Yb2Cu4As3 (P-62m): calculated and measured properties

Volume. Calculations give 16.85 Å³/atom with r²SCAN. Measurements give 17.08 Å³/atom (diffraction).